PBEsol run on TiPtNiZn (space group No. 119) finished: compression modulus = 198 GPa
WC run on BaY (space group No. 65) finished: D(E) averaged from about 0.2 eV below to about 0.2 eV above EF = 1.780 states/eV per atom, Fermi velocity averaged over the Fermi surface = 2.213 10⁵ m/s, Drude plasma energy ħω_p averaged over directions = 3.068 eV, directionally averaged resistivity–mean free path product = 15.87 10⁻¹⁶ Ω m²
SevenNet-0 (machine-learned potential) run on CuHg2InSe4 (space group No. 82), -0.5% biaxial strain in the (001) plane finished: average volume per atom = 28 Å^3/atom
PBEsol run on lutetium scandate (space group No. 11) finished: directionally averaged hole effective mass (harmonic mean) = 1.015 mₑ
PBEsol run on Fe2Co3 (space group I4/mmm) finished: average volume per atom = 11 Å^3/atom
PBEsol run on Ga3Al2As2Sb3 (space group R3m) finished: lowest zone-centre optic mode frequency (negative when imaginary) = 34.26 cm-1
rigid-ion Morse (force field) run on scheelite zirconium germanate, at 5 GPa finished: average volume per atom = 10 Å^3/atom [observed: ZrGeO4 (I41/a) at ambient pressure: volume = 10.41 Å³/atom (diffraction)]
PBEsol run on Hf5Cr (space group No. 123) finished: compression modulus = 116 GPa
r2SCAN run on PtRh (space group No. 166) finished: bulk resistivity at room temperature = 8 micro-ohm cm
r²SCAN+SOC run on HfZr2RuN4 (space group P-6m2) finished: average volume per atom = 11 Å^3/atom
r2SCAN run on V2Ta (space group No. 164) finished: enthalpy of formation = 0.1 eV/atom
SevenNet-0 (machine-learned potential) run on Nb3Mn2Pd (space group No. 123) finished: average volume per atom = 15 Å^3/atom
HSE06 run on SrCa4Mg (space group No. 123) (remark: without LO-TO splitting) finished: ω_max(Γ) = 189 cm-1
PET-OMat-S (machine-learned potential) run on V3Zn6Al2Ga (space group No. 12), -2.25% biaxial strain in the (001) plane (remark: without LO-TO splitting) finished: ω_max(Γ) = 362 cm-1
PET-OMAD-S (machine-learned potential) run on Si4GeC3 (space group P-43m) (remark: metallic, and in good metals electrons carry most of the heat; the lattice part leaves out scattering by electrons, so may be too high) finished: mean κ_lat (T = 300 K) = 68.97 W/m·K, isotropic average of the lattice thermal conductivity tensor at room temperature in the absence of isotopic disorder = 82.71 W/m·K
r2SCAN run on hcp Cd (space group P63/mmc) finished: bulk resistivity at room temperature = 13 micro-ohm cm [observed: resistivity = 6.83 μΩ cm (hcp, 293 K)]